Simulation summary

At the DFT (PBE) level, CdZn3STe3 (Pm) shows a heat of formation of -0.50 eV atom⁻¹. At the DFT-LDA level, GeHfO<sub>8</sub>Si<sub>2</sub> (I-4m2, No. 119) (in the HfSnSi<sub>2</sub>O<sub>8</sub> lattice) shows a theoretical smallest direct gap of 0.772 eV. According to PET-MAD-S 1.6 (machine-learned potential), ZnAuCu (Imma) has an isotropic shear modulus μ (Hill approximation) of 28.98 GPa, a polycrystalline Young's modulus (Hill) of 80.07 GPa, an isotropic Poisson ratio (VRH) of 0.382, a longitudinal sound speed in the polycrystalline material of 3.611 km/s, an aggregate shear-wave velocity V<sub>S</sub> of 1.579 km/s and a Debye temperature (elastic) of 212.8 K. At the PET-OMAD-S (machine-learned potential) level, TaW2 (Fmmm) (+1.5% uniaxial strain along [010]) shows a volume of 16.3 Å3/atom. At the DFT-LDA level, cubic CoNdO<sub>3</sub> shows a density of electronic states g(E) within roughly 0.2 eV on either side of the Fermi level of 2.728 states/eV per atom, an electron spin polarization in an energy window around E<sub>F</sub> of 56.57 % and a maximum site-projected spin moment of 2.991 μB. According to AM05, Au (Fm-3m, No. 225) has a density of electronic states g(E) within roughly 0.4 eV on either side of the Fermi level of 0.268 states/eV per atom and an ω<sub>max</sub>(Γ) of the simulation cell of 147.3 1/cm. According to RPBE, GeO<sub>4</sub>Si (Cmmm, No. 65) has a theoretical smallest direct gap of 2.753 eV. According to SCAN, Ga2AlN3 (P3m1) (P3m1 order with 33% unlike pairs) (remark: doubtful: it includes the strain energy of another functional's geometry) has a heat of formation of -0.91 eV atom⁻¹. According to DFT (PBE), ZrGeH3 (Cmcm) has a volume of 10.4 Å3/atom. According to DFT (PBE), As<sub>2</sub>Hf<sub>2</sub>S (P-3m1, No. 164) has a volume of 24.2 Å3/atom. According to LDA+U, CuF<sub>2</sub> (Pbca, No. 61) (under uniaxial strain of +1% in the [100] direction) has a volume of 10.0 Å3/atom. In the lab, unstrained CuF2 (P21/c) shows a volume of 11.57 Å³/atom (diffraction). At the DFT (PBE) level, CHf<sub>5</sub>N<sub>4</sub> (R-3m, No. 166) ((0001) biaxial strain, ε = -1.6%) shows a lattice strain Δd/d<sub>0</sub> of the (0001) planes of 1.267 %. At the r2SCAN meta-GGA level, a 2D form of GaSe (in-plane ε<sub>xx</sub> = ε<sub>yy</sub> = +1%) shows an E<sub>strain</sub> of 1.667 meV/atom and a mean in-plane stress (σ<sub>xx</sub> + σ<sub>yy</sub>)/2 (negative in compression) of 0.972 N/m. At the PBE+D3(BJ) level, Ge<sub>5</sub>S<sub>3</sub>Se<sub>7</sub> (Cm, No. 8) shows a volume of 21.4 Å3/atom. According to DFT (PBEsol), HfV3O8 (Cm) has a mean radius of the first coordination shell around the vanadium site of 1.931 angstrom. At the DFT (PBE) level, TiSi3O8 (C2/m) shows a heat of formation of -2.65 eV atom⁻¹.